r²SCAN+rVV10 run on La₃YO(100) surface (Pm-3m, no. 221) finished: surface formation energy = 1.0 J m⁻²
Eliashberg theory (on r²SCAN's linear response, with PBEsol's spin-orbit correction) run on Hf2GaC (P63/mmc) finished: γ (r2SCAN, with SOC correction if any) = 3.09 mJ/(mol K²), anisotropic Migdal–Eliashberg critical temperature Tc (r²SCAN, SOC-corrected where applicable) = 0.0 K, EPC constant λ (r2SCAN, SOC-corrected where applicable) = 0.28, Tc (iso. Eliashberg, r2SCAN, incl. any SOC correction) = 0.0 K, product λ⟨ω²⟩ of EPC constant and mean square phonon frequency = 218 meV², logarithmic moment ω_log of the Eliashberg spectral function at the r2SCAN level, after any spin-orbit correction = 15.7 meV
DFT (r2SCAN) run on Lu3Th (P63/mmc) finished: intermediate-to-maximum principal plasma frequency ratio = 0.82, solar absorptance of a flat surface = 38 %, daylight transmittance at a film thickness of 10 nm = 21.2 %, LSPR quality factor −ε′/ε″ (λ = 555 nm) = 0.17, reflectance (555 nm) = 58 %, reflectivity difference ΔR between polarisations at λ = 555 nm = 0 points
DFT (r2SCAN) run on CaNiBN (P4/nmm, no. 129) finished: bulk elastic modulus = 139 GPa
DFT (r2SCAN) run on Zr₆Tc₅Au(0001) surface (P-3m1, no. 164) finished: work function φ = 3.9 eV
MS2 run on Y₂Cu₂Sn (P4/mbm, no. 127) finished: theoretical density = 6.75 g/cm³, N(EF) = 0.55 per eV per atom
DFT (r2SCAN) run on Tb₅Tl₃ (I4/mcm, no. 140) finished: theoretical density = 10.24 g/cm³, energy relative to competing phases = 4 meV per atom, N(EF) = 0.50 per eV per atom
DFT (r2SCAN) run on Ag₂ZnIn₂S₅ (Cm, no. 8) finished: magnetization M = 0.0 μ_B/atom
DFT (r2SCAN) run on MnCoSn₄ (I4/m, no. 87) finished: atomic volume = 20 Å³ per atom
AMSET without the carriers' screening of phonons (r²SCAN's bands fitted to HSE06's, with spin-orbit coupling) run on Be₄Te₃Se (P-4m2, no. 115) finished: relative contribution of polar optical phonons to hole scattering in the pure crystal at 600 K = 85 %, ratio of the maximum p-type power factor along the best axis to the worst-axis power factor at the same carrier concentration (AMSET, 600 K) = 2.8, peak thermoelectric power factor (PF) for holes along the most favorable axis calculated with AMSET at 600 K = 15.1 μW/(cm K²), p-type conductivity at p = 10¹⁹ cm⁻³ and 600 K (AMSET) = 69 S/cm, hole mobility at p = 10¹⁹ cm⁻³ and 600 K (AMSET) = 43 cm²/Vs
a photodiode's simulation (drift-diffusion, with HSE06's gap and AMSET on r²SCAN's bands) run on orthorhombic ZnSnN₂ (Pna2₁, no. 33) finished: photodiode cut-off frequency = 10.99 GHz, bandwidth-efficiency product (BEP) = 10.99 GHz, photocurrent density at saturation = 1556.4 A/cm², quantum efficiency under 248 nm illumination = 100 %
evGW0 run on α-Al₄SiC₄ finished: computed Eg = 2.3 eV; vs observed: band gap = 2.4 eV (hexagonal, single crystal, UV-Vis-NIR transmittance)
hybrid DFT (HSE06) run on Cu₂ZnSiTeSe₃ (P1, no. 1) finished: magnetization M = 0.0 μ_B/atom
DFT (r2SCAN) run on Ca₂Ti₃O₈ (C2/m, no. 12) finished: ion-clamped dielectric constant = 4.45, lowest optical phonon frequency at Γ = 83 cm-1, highest phonon frequency at Γ with the non-analytical term correction = 756 cm-1
DFT-PBEsol run on Hg₂GeSiAs₄ (I-4, no. 82) finished: atomic volume = 24 Å³ per atom
DFT (r2SCAN) run on MgZnO₂ (Pna2₁, no. 33), temperature: 300 finished: highest principal lattice thermal conductivity (LTC) at 300 K from an r2SCAN phonon BTE calculation = 26.99 W m-1 K-1, isotope-pure κph at T = 300 K, averaged over directions (BTE, r2SCAN) = 26.36 W m-1 K-1, proportion of heat-carrying phonon scattering due to four-phonon interactions in an r2SCAN BTE calculation at 300 K = 5.3 %, phonon mean free path at 50% cumulative lattice thermal conductivity at 300 K (BTE, r2SCAN) = 157.4 nm, lattice thermal conductivity along the a axis at 300 K from the Boltzmann transport equation with r2SCAN = 23.59 W m-1 K-1, r2SCAN lattice thermal conductivity κL in the b direction at 300 K from the phonon Boltzmann equation = 24.30 W m-1 K-1
DFT (r2SCAN) run on WMoSi₄ (P4/mmm, no. 123) finished: magnetization M = 0.0 μ_B/atom
DFT (r2SCAN) run on Tb3GaC (Pm-3m) (remark: 4f moments left out) finished: magnetization M = 0.0 μ_B/atom
DFT (r2SCAN) run on hcp Hf (P63/mmc) finished: bulk elastic modulus = 111 GPa; vs observed: bulk modulus = 109 GPa (hcp)
DD-r²SCANH with spin-orbit coupling run on Mg₂AlAsN₄ (Pmn2₁, no. 31) finished: computed Eg = 4.9 eV
DFT (r2SCAN) run on MnSb₂O₄ (P4₂/mbc, no. 135) finished: magnetization M = 0.0 μ_B/atom
DFT (r2SCAN) run on CeCdIn (P-3m1, no. 164) finished: bulk elastic modulus = 54 GPa
DFT (r2SCAN) run on Mg3Zr5 (Amm2) finished: theoretical density = 4.82 g/cm³, energy relative to competing phases = 117 meV per atom, cohesion energy = 4.09 eV per atom, N(EF) = 1.05 per eV per atom
r²SCAN+rVV10 run on NaSn4Se8 (P-3m1), (01-12) surface finished: surface formation energy = 0.3 J m⁻²